DFT results

We ran r2SCAN on C1 Hf2 N1 in I4_1/amd and found that its shear modulus is 205 GPa and its Young's modulus is 487 GPa. When FeNiSn in F-43m is calculated with r2SCAN, the shear modulus is 51 GPa and the Young's modulus is 135 GPa. We ran r2SCAN on Rb1 Ru2 Sc3 Sn1 in I4/mmm and found that its shear modulus is 22 GPa and its Young's modulus is 55 GPa. We ran r2SCAN on NiAs-type RhBi and found that its shear modulus is 46 GPa and its Young's modulus is 124 GPa. When La1 O1 P1 Zn1 in P4/nmm is calculated with r2SCAN, the shear modulus is 45 GPa and the Young's modulus is 113 GPa. We ran PBEsol on hcp iridium and found that its shear modulus is 162 GPa and its Young's modulus is 427 GPa. When Ir (Fm-3m) is measured, the shear modulus is 209 GPa (polycrystal, 298 K) and the Young's modulus is 528 GPa. We ran r2SCAN on Ag1 Cu2 O4 in C2/m and found that its shear modulus is 30 GPa and its Young's modulus is 82 GPa. We ran r2SCAN on Ba1 N2 Sn1 in R-3m and found that its shear modulus is 54 GPa and its Young's modulus is 143 GPa. When NaMgAlB26C6N20 in P3 is calculated with r2SCAN, the shear modulus is 80 GPa and the Young's modulus is 197 GPa. We ran r2SCAN on diyttrium tritelluride (Y2Te3) in R-3m and found that its shear modulus is 12 GPa and its Young's modulus is 29 GPa. When Al6 Cu6 Hf1 in Immm is calculated with r2SCAN, the shear modulus is 87 GPa and the Young's modulus is 215 GPa. We ran r2SCAN+rVV10 on Li2VF6 in P-1 and found that its shear modulus is 21 GPa and its Young's modulus is 56 GPa. When Cs2PbC14Bi6 in P-3 is calculated with r2SCAN+rVV10, the shear modulus is 32 GPa and the Young's modulus is 81 GPa. We ran r2SCAN+rVV10 on As2 Mg4 Te3 Zn2 in R-3m and found that its shear modulus is 32 GPa and its Young's modulus is 80 GPa. We ran r2SCAN on LiHgAl3Si3O12 in P-3 and found that its shear modulus is 21 GPa and its Young's modulus is 59 GPa. When Hf2V3Re in P63/mmc is calculated with r2SCAN, the shear modulus is 46.4 GPa and the Young's modulus is 129 GPa.